DFT results

With rev-vdW-DF2, we obtain for the ruthenium oxide RuO4 (space group P-43n) a CBM effective mass of 2.38 m_e.
With BLYP, we obtain for Zr2TiGeO8 (space group Cm) a computed direct band gap of 3.531 eV.
Calculations on the ytterbium titanium tungsten oxide YbTiWO6 (space group P4mm) with DFT-r2SCAN yield a formation energy per atom of -3.0 eV/atom.
Calculations on Y2SSe2 (space group P-6m2) (+2% (0001) biaxial strain) with DFT-PBEsol yield an E_strain of 11.28 meV/atom and an average in-plane stress (tensile positive) of 3.057 GPa.
Calculations on the barium calcium hafnium oxide BaCaHf2O6 (space group P4mm) with MACE-MPA-0 (machine-learned potential) (remark: without LO-TO splitting) yield a highest-frequency Γ mode without LO–TO splitting of 767 cm-1.
Experiment gives Ag (Fm-3m) a bulk modulus of 103 GPa (isotropic). With DFT-PBEsol, we obtain for Ag a bulk elastic modulus of 120 GPa.
In the lab, MgF2 (P42/mnm) shows a volume of 10.73 Å³/atom (diffraction). Calculations on rutile MgF2 (space group P42/mnm) with DFT-PBEsol yield a V/N of 11 A^3/atom.
Calculations on Hf2ZrSiO8 (space group P2) (cell parameters taken from Hf2ZrTiO8) with PBE+U (remark: doubtful) yield a hole effective mass (harmonic mean over directions) of 4.059 m_e.
With SevenNet-0 (machine-learned potential), we obtain for the yttrium scandium tantalum oxide YScTa2O8 (space group Cm) a V/N of 13 A^3/atom.
Calculations on LiCuO (space group Cmme) with MACE-MPA-0 (machine-learned potential) yield a Hill-averaged shear modulus GH of 14.56 GPa, a polycrystalline Young's modulus (Hill) of 40.90 GPa and a maximum phonon frequency at Γ (simulation cell) of 710.1 cm-1.
With DFT (LDA), we obtain for ordered AlP0.5As0.5 (space group P3m1) (remark: without LO-TO splitting) a highest-frequency Γ mode without LO–TO splitting of 464 cm-1.
With DFT-PBE, we obtain for BaPd2SbBi (space group Pmm2) (under biaxial strain of +2.4% in the (001) plane, other dimensions fixed) a mean distance to the closest neighbouring atom of 2.967 Å, a minimum distance from Pd to its nearest neighbors of 2.763 Å and a maximum first-shell bond length around palladium of 2.870 Å.
With PET-MAD-S 1.6 (machine-learned potential), we obtain for Ni2CuSn intermetallic (space group Fm-3m) (under uniaxial strain of +2.4% in the [111] direction, other dimensions fixed) an E_strain of 5.650 meV/atom and an applied uniaxial stress (σ > 0 for tension) of 5.522 GPa.
Calculations on the titanium cobalt germanide Ti4Co7Ge6 (space group Im-3m) (at 8 GPa) with DFT-PBEsol yield a unit cell dimension a of 7.465 Å, a mass density of 8.302 g/cm^3, a mean distance to the closest neighbouring atom of 2.403 Å, a minimum distance from Ti to its nearest neighbors of 2.639 Å, a maximum first-shell bond length around titanium of 2.679 Å and a relative volume variation of -3.717 %.
With DFT-PBE, we obtain for the lead zirconium tin oxide Pb2ZrSnO6 (space group I4mm) (remark: doubtful) a hole effective mass (harmonic mean over directions) of 0.724 m_e.
With DFT-PBEsol, we obtain for a sheet of ZrSSe an average in-plane Young's modulus of the sheet of 69.89 N/m.